First-principles data

HSEsol predicts that KYTe2O6 in Pnma has a lattice constant a of 13.435 angstrom, a lattice constant b of 5.970 angstrom and a unit-cell parameter c of 8.517 angstrom. In the lab, it shows a = 13.563, b = 5.991, c = 8.56 Å (298 K, diffraction, on the paper's own axes). revTPSS gives Tl2Te3 in Cc a calculated band gap of 0.37 eV. Measurements on Tl2Te3 (C2/c) find a band gap of 0.68 eV. PET-OMat (a learned potential that was trained on PBE), at its own relaxed structure and not DFT's gives Lu5Ge3 in P6_3/mcm a V/N of 23.2 Å^3/atom. DFT-PBE gives bismutocolumbite (NbBiO4) a static relative permittivity of 51.7. In the lab, NbBiO4 (Pnna) shows a static permittivity of 42.7 (ceramic, microwave, with 0.8 wt% V2O5 sintering aid, sintered 960 C). PBE+D3 gives Cd2SiO4 in Fddd a shear modulus (isotropic average) of 41.0 GPa, an isotropic modulus of elasticity E of 110 GPa, a Poisson coefficient ν in the isotropic approximation of 0.345, a C11 of 177 GPa, a C12 of 62.8 GPa and a C13 of 127 GPa. RPBE gives Rb2Zn3Se4O12 in P2_1/c an E_form of -1.12 eV atom⁻¹. PBE0 gives fluorite-type LaH2 a lattice constant a of 5.654 angstrom. Experiment gives LaH2 (Fm-3m) a = 5.663 Å. r2SCAN+rVV10 gives Mg3Al2Si3O12 in Ia-3d a shear modulus (isotropic average) of 96.2 GPa, an isotropic modulus of elasticity E of 245 GPa, a Poisson coefficient ν in the isotropic approximation of 0.272, a C11 of 308 GPa, a C12 of 114 GPa and a C13 of 114 GPa. In the lab, Mg3Al2Si3O12 (Ia-3d) shows a shear modulus of 89.6 GPa (pyrope, 298 K, Voigt-Reuss-Hill average), a Poisson's ratio of 0.28 (pyrope garnet), a C11 of 296.2 GPa (garnet, Brillouin scattering) and a C12 of 117 GPa (pyrope, garnet, single crystal, 298 K). r2SCAN+D4 predicts that Sb2O5 in C2/c has a lattice constant a of 12.663 angstrom, a lattice constant b of 4.790 angstrom, a unit-cell parameter c of 5.433 angstrom and a β angle of 103.82 degrees. As measured, it has a = 12.65, b = 4.78, c = 5.42 Å (powder, X-ray diffraction, on the paper's own axes). HSE06+D3 gives δ-SnCsI3 a calculated band gap of 2.63 eV. DFT-HSE06 gives Al20V2La in Fd-3m a lattice constant a of 14.514 angstrom. In experiments on it, a = 14.622 Å (CeCr2Al20-type cubic, powder, 300 K, X-ray diffraction). vdW-DF3-opt2 predicts that C in Fd-3m has a C33 of 1059 GPa, a C44 of 565 GPa and a C66 of 565 GPa. When it is measured, the C44 is 574 GPa (diamond, single crystal, 300 K, inelastic X-ray scattering). r2SCAN0 predicts that ZnErCsSe3 in Cmcm has an E_form of -1.78 eV atom⁻¹. RPBE gives LuSi in Cmcm a V/N of 20.5 Å^3/atom. r2SCAN+rVV10 gives C15 Rh2La a lattice constant a of 7.618 angstrom. As measured, it has a = 7.646 Å (C15, X-ray diffraction). DFT (LDA) gives PtPr in Pnma a lattice constant a of 7.275 angstrom, a lattice constant b of 4.518 angstrom and a unit-cell parameter c of 5.657 angstrom. vdW-DF2 gives beta-pyrochlore Os2KO6 a lattice constant a of 10.339 angstrom. When it is measured, a = 10.107 Å. rev-vdW-DF2 gives NiCr2O4 in Fd-3m an E_form of -1.73 eV atom⁻¹. In the lab, NiCr2O4 (Fd-3m) shows a formation enthalpy of -1375.7 kJ/mol (cubic, 298 K). MS2 predicts that hausmannite (Mn3O4) (remark: in its own antiferromagnetic order) has a magnetic moment per atom of 0.00 μB per atom. In the lab, it shows a saturation moment per atom of 0.2643 μB (spinel, single crystal, magnetometry). r2SCAN+D4 predicts that α-MnS has a local spin moment on Mn of 4.29 Bohr magnetons. Measurements on it find an ordered moment of 5 μB (α, for Mn, low temperature, neutron diffraction). DFT-HSE06 gives cubic Laves phase Al2La in Fd-3m a compression modulus of 71 GPa. As measured, it has a bulk modulus of 69 GPa. vdW-DF2 predicts that delafossite InCuO2 has an E_form of -1.35 eV atom⁻¹. r2SCAN+rVV10 with independent particles and HSE06's gap, where absorption reaches 1 per μm predicts that SrSn2Se4 in Fdd2 (on the r2SCAN+rVV10 structure) (remark: it relaxed far from the starting structure) has a calculated opt. band gap of 1.96 eV. HSE06, corrected for spin-orbit coupling predicts that OsTe2 in Pa-3 has a calculated minimum direct energy gap of 0.44 eV. MACE-MPA-0 (a learned potential that was trained on PBE), at its own relaxed structure and not DFT's gives CdCl2-type NiCl2 a V/N of 23.8 Å^3/atom. When it is measured, the volume is 20.31 Å³/atom (diffraction). r2SCAN+rVV10 gives TiCu3LiS4 in P-43m a V/N of 17.9 Å^3/atom. DFT-PBEsol predicts that Heusler GaMnRu2 has a lattice constant a of 5.912 angstrom. Experimentally, it has a = 5.992 Å (L21, 298 K). DFT-HSE06 predicts that CuCa2O3 in Immm has a local spin moment on Cu of 0.65 Bohr magnetons. When it is measured, the ordered moment is 0.1 μB (for Cu, approximate value). LC-ωPBE gives LuN in Fm-3m (on the r2SCAN structure) a calculated band gap of 5.29 eV. As measured, it has a band gap of 1.6 eV (rock-salt). DFT-PBEsol gives EuIrGe3 in I4mm a shear modulus (isotropic average) of 46.6 GPa, an isotropic modulus of elasticity E of 122 GPa, a Poisson coefficient ν in the isotropic approximation of 0.307, a C11 of 178 GPa, a C12 of 53.3 GPa and a C13 of 77.8 GPa. RPA gives Cr2O3 in R-3c (on the r2SCAN+U structure) a compression modulus of 235 GPa. As measured, it has a bulk modulus of 232.2 GPa (α-Al2O3 type (trigonal), single crystal, 293 K, isothermal, Hill average, ultrasonic pulse). vdW-DF2 gives Fe2Mo3O8 in P63mc an E_form of -1.94 eV atom⁻¹.